{"formula": "Cs2TiPCl", "sg": "P-6m2", "case": "(11-20) surface, 6.4 Å film", "xc": "hybrid DFT (HSE06)", "remark": "doubtful: this k-mesh is coarse for a metal", "electron affinity χ [eV]": 2.04}
{"formula": "CdMgS₂(112̄0) surface", "sg": "R3m", "case": "4.1 Å slab", "xc": "vdW-DF", "electron affinity χ [eV]": 3.28}
{"formula": "SnTiSr₂O₆(100) surface", "sg": "I4/m", "case": "8.5 Å slab", "xc": "DFT (PBE)", "electron affinity χ [eV]": 3.68}
{"formula": "BN", "sg": "P6̄m2", "case": "ultrathin sheet, layer number N = 1", "xc": "DFT-LDA", "electron affinity χ [eV]": 1.45, "experiment": "BN (cubic, F-43m): electron affinity -0.3 eV"}
{"formula": "GaNaSe₂(101) surface", "sg": "I4/mcm", "case": "9.9 Å slab", "xc": "PBE0@PBE", "electron affinity χ [eV]": 2.88}
{"formula": "InSb", "case": "(110) surface slab, with a thickness of about 12 Å", "xc": "HSE06@PBE", "electron affinity χ [eV]": 3.70}
{"formula": "rock salt AlN(001) surface", "case": "6.1 Å slab", "xc": "DFT (r2SCAN)", "electron affinity χ [eV]": 1.33, "experiment": "AlN (P63mc): electron affinity 1.9 eV"}
{"formula": "Mg₂BaP₂(112̄0) surface", "sg": "P3̄m1", "case": "8.8 Å slab", "xc": "DFT (PBE)", "electron affinity χ [eV]": 2.55}
{"formula": "Bi₂SeTe₂", "sg": "R3m", "case": "ultrathin sheet, layer number N = 1", "xc": "HSE06@PBE", "remark": "doubtful", "electron affinity χ [eV]": 4.60}
{"formula": "InS", "sg": "P6̄m2", "case": "ultrathin sheet, layer count 2", "xc": "PBE+D3(BJ)", "electron affinity χ [eV]": 4.69}
{"formula": "TiSSe", "case": "ultrathin sheet", "xc": "DFT (PBE)", "electron affinity χ [eV]": 5.77}
{"formula": "AlGaNAs(112̄0) surface", "sg": "R3m", "case": "5.4 Å slab", "xc": "DFT (r2SCAN)", "electron affinity χ [eV]": 4.63}
{"formula": "AgKSb₂S₄(100) surface", "sg": "C2", "case": "10.2 Å slab", "xc": "DFT (r2SCAN)", "electron affinity χ [eV]": 3.46}
{"formula": "ZnSiN₂(112̄0) surface", "sg": "R3m", "case": "7.7 Å slab", "xc": "DFT (PBE)", "electron affinity χ [eV]": 4.33}
{"formula": "Sc2CS", "sg": "P3m1", "case": "(11-20) surface, 5.7 Å film", "xc": "HSE03", "electron affinity χ [eV]": 2.20}
{"formula": "Sn₂GeSSe₅", "case": "ultrathin sheet", "xc": "r2SCAN+rVV10", "remark": "doubtful", "electron affinity χ [eV]": 5.53}
{"formula": "PbMgO₂", "sg": "P4mm", "case": "ultrathin sheet, layer number N = 1", "xc": "DFT-LDA", "remark": "doubtful", "electron affinity χ [eV]": 2.38}
{"formula": "antifluorite K₂S(111) surface", "case": "8.5 Å slab", "xc": "HSE06@PBE", "electron affinity χ [eV]": 1.04}
{"formula": "In₂SeS", "sg": "P3m1", "case": "ultrathin sheet, layer count 3", "xc": "DFT (PBE)", "remark": "doubtful", "electron affinity χ [eV]": 4.81}
{"formula": "KCl(001) surface", "case": "15.6 Å slab", "xc": "AM05", "remark": "doubtful", "electron affinity χ [eV]": 2.53, "experiment": "KCl (Fm-3m): electron affinity 0.4 eV"}
{"formula": "Ag₂Li₂Cl₃Br(112̄0) surface", "sg": "R3m", "case": "5.7 Å slab", "xc": "revPBE+D3(BJ)", "electron affinity χ [eV]": 2.51}
{"formula": "β-Ga₂O₃(100) surface", "sg": "C2/m", "case": "18.2 Å slab", "xc": "DFT (PBE)", "electron affinity χ [eV]": 5.05, "experiment": "electron affinity 4 eV (single crystal, (100) face, photoemission spectroscopy)"}
{"formula": "TiHfO₄(001) surface", "sg": "C2/m", "case": "21.6 Å slab", "xc": "DFT (PBE)", "electron affinity χ [eV]": 3.63}
{"formula": "chalcopyrite CuBS₂(110) surface", "case": "3.5 Å slab", "xc": "revTPSS", "electron affinity χ [eV]": 3.63}